Computed values

Calculations on RbGeBr2I (P4/mmm, #123) with WC yield a theoretical smallest direct gap of 0.435 eV. Calculations on AlBN2 (P3m1, #156) with HSEsol yield a theoretical smallest direct gap of 3.055 eV. Calculations on YLuTa2O8 (P2, #3) with HSE yield a theoretical smallest direct gap of 6.054 eV. Calculations on HZO (HfZrO4) (I4_1/a, #88) (+3% (001) biaxial strain, out-of-plane dimension fixed) with GGA-PBE yield a theoretical smallest direct gap of 3.990 eV. Calculations on W2S3Se (Pmm2, #25) (uniaxially strained by +1% along [001]) with optB86b-vdW yield a theoretical smallest direct gap of 1.260 eV. Calculations on Pb2SbVO6 (Amm2) (+0.75% biaxial strain in the (100) plane) with LDA yield a theoretical smallest direct gap of 1.523 eV. Calculations on CdS (P63mc) (+1.5% biaxial strain in the (10-10) plane, other dimensions held) with HSE06@PBE yield a theoretical smallest direct gap of 1.940 eV. Measurements on unstrained CdS (sphalerite, F-43m) find a band gap of 2.42 eV (298 K). With HSE06@PBE, we obtain for corundum-type gallium oxide (under uniaxial strain of +1.5% in the [1-100] direction, other dimensions fixed) a theoretical smallest direct gap of 4.377 eV. In the lab, unstrained Ga2O3 (α (corundum), R-3c) shows a smallest direct gap of 5.3 eV. Calculations on YScTa2O8 (P2, #3) ((001) biaxial strain, ε = -1.6%) with HSEsol yield a theoretical smallest direct gap of 5.801 eV. Calculations on SrCaSnZrO6 (F-43m, #216) with HSE yield a theoretical smallest direct gap of 5.529 eV. With GLLB-SC, we obtain for Li2CdSiO4 (C2/m, #12) (+2.4% (001) biaxial strain, out-of-plane dimension fixed) a theoretical smallest direct gap of 4.721 eV. With GFN1-xTB (tight binding), we obtain for a sheet of W3MoS7Te (+2.4% in-plane biaxial strain) a theoretical smallest direct gap of 1.612 eV. Calculations on zinc-blende AlAs (F-43m) (+1.6% biaxial strain in the (110) plane) with PBE0@PBE yield a theoretical smallest direct gap of 3.111 eV. In experiments on unstrained AlAs (F-43m), the smallest direct gap is 3.1 eV. Calculations on Li2MgSi2O6 (R-3, #148) (at p = 6 GPa) with GGA-PBE yield a theoretical smallest direct gap of 6.531 eV. Calculations on Ga3AlN4 (R-3m, #166) with GGA-PBEsol yield a theoretical smallest direct gap of 1.605 eV. When Ga3AlN4 (alloy, P63mc) is measured, the band gap is 3.95 eV (film, 106 nm, 300 K, spectroscopic ellipsometry). Calculations on 1T-HfS2 (P-3m1) (+0.75% shear strain between [1-100] and [0001]) with GW (G0W0 from PBE) yield a theoretical smallest direct gap of 2.803 eV. Calculations on SiGe5N8 (Pm, #6) with PBE+D3 yield a theoretical smallest direct gap of 2.529 eV. Calculations on Si3As4 (P-43m, #215) with HSE yield a theoretical smallest direct gap of 0.911 eV. Calculations on 1T-SnSe2 (P-3m1) (-1% biaxial strain in the (0001) plane) with GW (G0W0 from PBE) yield a theoretical smallest direct gap of 1.623 eV. Experimentally, unstrained SnSe2 (CdI2 type, P-3m1) has a smallest direct gap of 1.62 eV (single crystal, 300 K, forbidden direct transitions, optical absorption edge). Calculations on Rb2BrI (P4/mmm, #123) with HSE06@PBE yield a theoretical smallest direct gap of 4.310 eV. Calculations on diamond cubic silicon (Fd-3m, #227) with PBE0 yield a theoretical smallest direct gap of 3.947 eV. When Si (Fd-3m) is measured, the smallest direct gap is 3.4 eV (300 K). Calculations on 2H-copper indium oxide (P6_3/mmc, #194) (strained +2.4% in shear between [11-20] and [0001]) with PBE0 yield a theoretical smallest direct gap of 3.184 eV. With GW (G0W0 from PBE), we obtain for MgZnO2 (P3m1, #156) (+1.5% (0001) biaxial strain, out-of-plane dimension fixed) a theoretical smallest direct gap of 3.281 eV. In experiments on MgZnO2 (alloy, P63mc), the band gap is 4.5 eV (film). Calculations on LiH2OCl (Cmcm, #63) ((100) biaxial strain, ε = -0.75%) with PBE+D3 yield a theoretical smallest direct gap of 5.425 eV. Calculations on LaYSc2O6 (P4/mmm) with HSEsol yield a theoretical smallest direct gap of 3.979 eV. Calculations on niobium nitride (NbN) (I4_1md, #109) ((001) biaxial strain, ε = -0.75%) with PBE0@PBE yield a theoretical smallest direct gap of 1.851 eV. With HSE06@PBE, we obtain for K2TaNbO6 (P4/mmm, #123) (+2% (001) biaxial strain, out-of-plane dimension fixed) a theoretical smallest direct gap of 3.754 eV. Calculations on Ge2STe (R-3m, #166) with TPSS (remark: doubtful: the gap is so narrow that the bands may be crossed or inverted) yield a theoretical smallest direct gap of 0.111 eV. With HSE06@PBE, we obtain for Y2GaN3 (P-3m1, #164) (at p = 10 GPa) a theoretical smallest direct gap of 2.891 eV. Calculations on brownmillerite Sr2In2O5 (Ima2) (-0.8% uniaxial strain along [100]) with HSE06@PBE yield a theoretical smallest direct gap of 2.317 eV. With GGA-PBEsol, we obtain for SiGe (Cm, #8) (uniaxially strained by +1.5% along [100]) (remark: doubtful: the gap is so narrow that the bands may be crossed or inverted) a theoretical smallest direct gap of 0.175 eV. Calculations on Sc3InN4 (C2/m, #12) ((001) biaxial strain, ε = +1.5%) with r²SCAN yield a theoretical smallest direct gap of 1.742 eV.